compound	symmetry	case	method	remark	result	lab value
cubic perovskite CsSrF3	-	-	PBE+D4	-	volume 22.6 Å³/atom	-
ZrPt2Se6	P-3m1	-	PBE+D3(BJ)	-	density 8.229 g/cm³; mean distance to the nearest neighbour 2.575 Å; lattice constant a 3.742 Å; lattice constant c 15.89 Å; mean distance from the Zr site to its 6 nearest neighbours 2.694 Å	-
LaAuGe	P63mc	-	DFT-r2SCAN	-	volume 23.9 Å³/atom	volume 23.45 Å³/atom (diffraction)
InSbSeTe2	-	two-dimensional crystal	HSE06@PBE	-	theoretical band gap 1.19 eV	-
Cu2PF	R-3m	pressure: 6 GPa	PW91	-	density of states within about 0.2 eV of the Fermi level 0.293 states/eV per atom; mean Fermi velocity 6.394 10⁵ m/s	-
B4 ZnO	-	-	r2SCAN+D3(BJ)	-	theoretical smallest direct gap 1.261 eV	band gap 3.24 eV (powder, diffuse reflectance)
Sb2SeTe2	-	two-dimensional crystal, uniaxial strain of -0.5% parallel to the shortest primitive vector	HSE06@PBE	doubtful	ionization energy 5.47 eV	-
cubic SrTiO3	Pm-3m	at 3 GPa	DFT-PBEsol	-	theoretical band gap 1.91 eV	SrTiO3 (cubic perovskite, Pm-3m) at ambient pressure: band gap 3.25 eV
AgCuHgI4	P222	(100) plane strained biaxially by +2.4%, remaining dimensions unchanged	GFN1-xTB (tight binding)	-	lowest optical phonon at the zone centre (negative if imaginary) 42.93 cm⁻¹	-
HfSnO4	Cmmm	-0.8% biaxial strain parallel to (100)	DFT (LDA)	-	volume 11.8 Å³/atom	-
Cd3ZnPbSeTe4	C222	-	DFT-r2SCAN	-	volume 34.7 Å³/atom	-
HfCrNO	R3m	-	DFT-PBE	-	net magnetic moment 0.25 μB/atom	-
AgAuCuSn	P3m1	(0001) plane strained biaxially by -3%, remaining dimensions unchanged	DFT-r2SCAN	-	density of states within about 0.2 eV of the Fermi level 0.370 states/eV per atom; mean Fermi velocity 9.710 10⁵ m/s; mean in-plane stress, positive in tension -6.670 GPa	-
Na2CO3	C2/m	+1% uniaxial strain parallel to [001]	DFT-PBEsol	-	longest distance from C to its first shell of neighbours 1.297 Å; mean transverse strain -0.184 %	-
GaAlO3	R-3	-	DFT (LDA)	-	hole mass (harmonic mean over directions) 1.596 m_e	-
Al2NP	P-3m1	-	DFT (LDA)	-	volume 11.4 Å³/atom	-